First-principles data

Within r²SCAN, of the electrons alone, at long wavelengths, K3AuPo2 [R-3c] is found to have an optical anisotropy Δn of 0.746 and an index of refraction (n) of 2.158.

Within DFT (r2SCAN), Y$_3$Ru$_4$Zn$_2$Sn$_5$ [Immm] is found to have a formation energy ΔE$_{cp}$ relative to the most competing phases of 49 meV/atom and a density of states at the Fermi energy of 0.67 per eV per atom.

Within DFT (r2SCAN), Cs$_2$Pb$_2$Si$_4$O$_{11}$ [P$\bar{1}$] is found to have a cell volume per atom of 17.8 Å3/atom.

HgCdGeSe4 [I-4] was studied in hybrid DFT (HSE06), where its calculated smallest direct gap equals 1.49 eV.

Within DFT (r2SCAN), RbCuTeS$_3$ [P2$_1$/m] is found to have a formation energy of -0.46 eV per atom.

Rb$_2$BiSbTe$_4$ [R$\bar{3}$m] was studied in r²SCAN+rVV10, where its cell volume per atom equals 37.5 Å3/atom.

BaPb$_2$S$_3$ [Pmmn] was studied in r²SCAN+rVV10, where its cell volume per atom equals 28.6 Å3/atom.

Within DFT (r2SCAN), KLi$_2$In$_3$As$_4$ [I$\bar{4}$m2] is found to have a formation energy of -0.56 eV per atom.

Within DFT (r2SCAN), HfTiInN [P$\bar{3}$m1] is found to have a formation energy of -1.16 eV per atom.

Within DFT (r2SCAN), D022 titanium trialuminide [I4/mmm] is found to have a density of 3.42 g/cm^3, a formation energy ΔE$_{cp}$ relative to the most competing phases of 10 meV/atom, an atomization energy per atom of 4.30 eV per atom and a density of states at the Fermi energy of 0.39 per eV per atom. Experiment gives it a density of 3.35 g/cm³.

ε-Au$_3$In was studied in DFT (r2SCAN), where its minimum eigenvalue of the electron-phonon resistivity tensor ρ$_e$-ph at room temperature equals 9.33 μΩ·cm, its maximum-to-minimum directional resistivity ratio equals 1.36, its Ziman resistivity ρ$_e$-ph at T = 77 K (r²SCAN) equals 2.65 μΩ·cm, its r2SCAN phonon-limited TCR at room temperature equals 0.337 % per K, its τ$_{Drude}$ (300 K, r2SCAN) equals 6.3 fs and its r2SCAN plasma frequency equals 8.36 eV.

arsenic tritelluride (As$_2$Te$_3$) [P2$_1$/c] was studied in DFT (r2SCAN), where its formation energy equals 0.01 eV per atom. Experimentally, As2Te3 (monoclinic, C2/m) has a formation enthalpy of -37.7 kJ/mol (298.15 K).

Within DFT (r2SCAN), NaZn2GaO4 [Pmn21] is found to have a CBM effective mass of 0.29 m_0.

lithium nitride hydride (Li$_4$NH) [I4$_1$/a] was studied in r²SCAN+rVV10, where its cell volume per atom equals 9.5 Å3/atom. Experimentally, it has a volume of 9.79 Å³/atom (293 K, diffraction).

Within anisotropic Eliashberg theory in PBEsol, Ba2AlGeSi2 [P-6m2] is found to have an anisotropic Eliashberg T$_c$ of 7.0 K.

Within hybrid DFT (HSE06), Cs$_2$KBi [F$\bar{4}$3m] is found to have a calculated band-gap energy of 0.86 eV.

Within r²SCAN+rVV10, orthorhombic lanthanum carbonate hydroxide [P2$_1$2$_1$2$_1$] is found to have a formation energy of -2.40 eV per atom.

rosiaite-type lead metaantimonate was studied in DFT (r2SCAN), where its shear modulus equals 48 GPa and its Young's modulus equals 124 GPa.

Within r²SCAN, averaged at 300 K, LiMnAs [R$\bar{3}$m] is found to have an average effective mass of holes of 0.48 m_0.

Within r²SCAN, of the electrons alone, at long wavelengths, NaCuO [I4/mmm] is found to have an optical anisotropy Δn of 0.218 and an index of refraction (n) of 2.097.

Within a calculation of effective masses (r²SCAN on HSE06's structure, without spin-orbit coupling), lithium aluminum oxide (LiAlO$_2$) [I$\bar{4}$2d] is found to have a minimum eigenvalue of the hole effective-mass tensor of 5.63 m_0, a maximum eigenvalue of the hole effective-mass tensor of 6.13 m_0, a VB1–VB2 splitting at the VBM of 0.28 eV, a smallest vertical gap to the next band up among states near the conduction band edge of 1.47 eV and a minimum VB1–VB2 splitting over states near the VBM of 0.00 eV.

SrSn$_2$Bi [P4/mmm] (wavelength: 633, thickness: 10) was studied in DFT (PBE), where its CIE 1976 a,b chroma equals 5, its solar-weighted absorptance of a planar surface equals 21 %, its visible light transmittance of a 10 nm thick film equals 26 % and its width of the spectral range with hyperbolic behavior equals 0.00 eV.

calcium lanthanum sulfide (CaLa$_2$S$_4$) [I$\bar{4}$2d] was studied in r²SCAN+rVV10, where its density equals 4.55 g/cm^3 and its atomization energy per atom equals 5.80 eV per atom. When CaLa2S4 (I-43d) is measured, the density is 4.524 g/cm³.

Within hybrid DFT (HSE06), BaIn2Te4 [I422] is found to have a calculated smallest direct gap of 1.97 eV, a density of 5.42 g/cm^3 and a formation energy ΔE$_{cp}$ relative to the most competing phases of 17 meV/atom.